Computed values

compound	space group	system	theory	remark	result	measured
Ta8Nb2MoW	I4/mmm	-	r2SCAN-L	-	electronic density of states near the Fermi level (within about 0.4 eV) 1.168 states/eV per atom	-
RhIn2 (311) surface	Fm-3m	film thickness 11.4 Å	r²SCAN	-	mean nearest-neighbour (NN) spacing 2.659 Å; z_max − z_min of the slab's atomic positions 10.27 Å; shortest interatomic contact 2.583 Å	-
SrPb3Ti4O12	Amm2	neutral O(i), 40-atom host supercell, chemical potentials taken from the elemental phases	SevenNet-0+D3(BJ) (machine-learned potential)	-	defect formation enthalpy ΔHf 1.45 eV	-
InSbTe2 (10-10) surface	R-3m	film thickness 5.1 Å	SCAN+rVV10	doubtful	electron work function 4.45 eV	-
BaVS3 (110) surface	Cmc21	film thickness 5.7 Å	GGA-PBEsol	-	electron work function 3.41 eV	-
Ga5As3Te3	Pmm2	-	GGA-PBEsol	-	electronic density of states near the Fermi level (within about 0.4 eV) 0.075 states/eV per atom	-
ordered KAl0.5Ga0.5Se2	C2	-	AM05	-	calculated band gap Eg 2.58 eV	-
ordered Cd0.375Zn0.625O	P3m1	Ni(Zn) (site 5 of 5), 1/15 substitution	SOGGA	doubtful: it includes the strain energy of another functional's geometry	substitution energy E_sub 2.31 eV	-
NbPtS2Se2	Pm	two-dimensional (2D) nanosheet, 3L	r2SCAN+D3(BJ)+SOC	doubtful	electron work function 5.15 eV	-
PbGaF5	C2/c	-	HLE17	-	calculated band gap Eg 5.31 eV	-
Rh2Ga2Ge	P-3m1	-	HSE	-	calculated band gap Eg 0.00 eV	-
RhNi3Al4	P4/mmm	(110) surface, 4.1 Å film	HSE	-	electron work function 4.77 eV	-
BaSr2Zn4	Immm	-	GGA-PBEsol	-	heat of formation -0.16 eV atom⁻¹	-
beta-InSe	-	-	r2SCAN+rVV10	-	calculated largest eigenvalue gap in the neighborhood of the Fermi level 0.885 eV; calculated HOMO-LUMO gap 0.885 eV	band gap = 1.27 eV (300 K, optical absorption)
Rb2HOCl	P21/m	-	TASK	-	effective mass of electrons 0.49 m₀	-
Ca2Pd3AuSi4	P-4m2	Cu substituting for Au, 1 in 4	WC	doubtful: it includes the strain energy of another functional's geometry	substitution energy E_sub 0.29 eV	-